| Crystal | Symmetry | System | measured | Method | Remark | Result |
|---|---|---|---|---|---|---|
| kawazulite (Bi₂Te₂Se) | - | point defect Sb_Bi, 1 in 14 | - | r2SCAN+D3(BJ) | - | substitution energy 0.38 eV |
| Hf₂Ta₃Si₄(010) | P2₁/c, No. 14 | 10.2 Å film | - | PET-MAD-S 1.6 (machine-learned potential) | - | surface energy 2.70 J/m2 |
| YPdGa(001) | Pnma, No. 62 | 7.5 Å film | - | HSE | - | work function 3.18 eV |
| VFeNiZn3 | I4/mmm | - | - | DFT-LDA | doubtful | density of states within about 0.4 eV of the Fermi level 0.913 states/eV per atom; spin polarisation near the Fermi level -39.26 %; largest spin moment on one atom 2.212 μB |
| La4PtSeS2 | P2/m | P substituting for Se, 1 in 4 | - | mBEEF | doubtful: it includes the strain energy of another functional's geometry | substitution energy 0.70 eV |
| anti-CdCl2-type Cs₂O | R3̄m, No. 166 | point defect Liᵢ⁰, 36-atom cell | undoped Cs2O (R-3m): optical gap 1.65 eV (an indirect edge, at 4.2 K, by optical absorption) | HSE | - | computed widest gap near the Fermi level 1.458 eV; net spin moment of the cell 1 μB; largest spin moment on one atom 0.014 μB |
| powellite (CaMoO₄) | - | - | formation enthalpy -369.5 kcal/mol (298 K) | LAK | doubtful: it includes the strain energy of another functional's geometry | formation energy -2.89 eV/atom |
| YbBr₂(010) | Pnnm, No. 58 | 10.2 Å film | - | HSE | 4f levels left out | computed band gap 5.60 eV |
| Fe₂Al₃Si | Fd3̄m, No. 227 | point defect Ge_Al, 1 in 12 | - | GGA-PBEsol | - | substitution energy 0.74 eV |
| HfZr₂C₃(101̄0) | P3̄m1, No. 164 | 5.7 Å film | - | HSE | - | computed band gap 0.00 eV |
| RbKAlF₅ | Pmmm, No. 47 | point defect O_F (2-fold site), 1 in 20 | - | HSE | - | lattice constant a 3.755 Å; lattice constant b 5.960 Å; lattice constant c 6.314 Å; mean distance from the doped site to its 2 nearest neighbours 1.906 Å; change in volume per atom 0.646 % |
| Ti₅V₃C₄ | Cm, No. 8 | - | - | r²SCAN | - | lattice constant a 10.04 Å; lattice constant b 3.040 Å; lattice constant c 10.24 Å |